Formula; Symmetry; Functional; Result; experiment
TaVSi (tantalum vanadium silicide); P-62m; r²SCAN; "CIELAB lightness L* 81; a* value 0.00; b* value 4; colour coordinate C* (CIELAB) 4"; -
Ba2OsH6 (barium osmium hydride); Fm-3m; GW (G0W0 from r²SCAN); calculated bandgap 3.49 eV; -
intermetallic AgZn4Al7; P-3m1; r²SCAN; formation energy 0.02 eV per atom; -
La3SiBr3; I4132; r²SCAN+rVV10; volume per atom 32.2 A^3/atom; volume = 32.08 Å³/atom (diffraction)
Th3Pt4Al4; Immm; r²SCAN; "Th 6d contribution to N(E_F) in states per eV per Th atom 0.93; Th 5f contribution to N(E_F) in states per eV per Th atom 0.25; Pt 5d contribution to N(E_F) in states per eV per Pt atom 0.15; Al 3p contribution to N(E_F) in states per eV per Al atom 0.31"; -
Na3AsSe4; I-43m; HSE; "calculated smallest direct band-gap energy E_g,dir 1.43 eV; calculated band gap including spin-orbit coupling 1.38 eV"; -
Y3VO5(OH)3; P21/m; r²SCAN+U; electron band mass 5.50 m_0; -
CuAgAu4Zn2; R-3m; r²SCAN; DOS at the Fermi level 0.25 per eV per atom; -
MnF4 (manganese fluoride); Pnma; r²SCAN+U+rVV10; formation energy -2.40 eV per atom; MnF4 (phase not stated): formation enthalpy = -1108 kJ/mol (298 K)
intermetallic Ba3Au2Zn; P4/mmm; r²SCAN; "bare intraband plasma frequency ħω_p 4.12 eV; lowest principal unscreened plasma frequency 4.06 eV; lowest plasmon energy 2.97 eV; above-plasmon transparency window width 0.00 eV; −Re(ε)/Im(ε) at a wavelength of 633 nm 0.50; absorptance averaged over the solar spectrum in the opaque limit 42 %"; -
Eu2AsBr; R-3m; HSE; calculated bandgap 0.63 eV; -
cubic HfP2O7; Pa-3; r²SCAN; "electric field gradient (EFG) V_zz at hafnium nuclei 0.80 ×10²¹ V/m²; Hf-site field-gradient asymmetry parameter 0.00; size of the Hf NMR quadrupolar coupling C_Q 65.1 MHz; position of the highest-frequency peak in the hafnium NQR spectrum 14.0 MHz; electric field gradient (EFG) V_zz at phosphorus nuclei 5.47 ×10²¹ V/m²; P-site field-gradient asymmetry parameter 0.00"; -
PrAuPb; P63/mmc; r²SCAN; bulk resistivity times mean free path along the axis where the product is largest 65.4 ×10⁻¹⁶ Ω m²; -
Cu2U3O8(CO3)2(OH)2·4H2O; P-1; HSE; "calculated smallest direct band-gap energy E_g,dir 3.92 eV; calculated band gap including spin-orbit coupling 3.75 eV"; -
zircon-type LaPO4; -; HSE; calculated bandgap 7.29 eV; LaPO4 (P21/c): optical gap = 8.0 eV (host exciton creation energy near 10 K)
AgPdAuO4 (silver palladium gold oxide); Imma; r²SCAN; formation energy -0.24 eV per atom; -
intermetallic ZrTa2Pd9; I4/mmm; r²SCAN; bulk resistivity times mean free path along the axis where the product is largest 36.8 ×10⁻¹⁶ Ω m²; -
LaRh2As2 (lanthanum rhodium arsenide); I4/mmm; r²SCAN; "optical absorption per unit volume of a small spherical particle in water between 400 and 700 nm 21 μm²/μm³; optical absorption per unit volume of a small spherical particle in water between 700 and 1350 nm 5.9 μm²/μm³"; -
BaCeMoN4 (barium cerium molybdenum nitride); P2_1/m; r²SCAN; formation energy -1.10 eV per atom; -
K2SbF5; Cmcm; r²SCAN; "electron density-of-states effective mass 1.9 m_0; 300 K effective density of conduction-band states N_C 6.7e+19 cm⁻³; energy separation between the two lowest conduction bands 0.22 eV; hole effective mass m_p* 9.5 m_0; hole DOS effective mass 12 m_0; effective density of states at the valence band edge at 300 K 9.8e+20 cm⁻³"; -
Pa2Ir6B (protactinium iridium boride); Fm-3m; r²SCAN; N(E_F) with SOC 0.50 per eV per atom; -
LiBe2AlTe4 (lithium beryllium aluminum telluride); I-42m; r²SCAN+rVV10; volume per atom 25.6 A^3/atom; -
intermetallic MnFe5Ni6; Cmmm; r²SCAN; formation energy -0.11 eV per atom; -
intermetallic Sc5Ni4Pd; P4/mmm; r²SCAN; "R(450 nm) 34 %; R(550 nm) 32 %; R(633 nm) 42 %; R(650 nm) 45 %"; -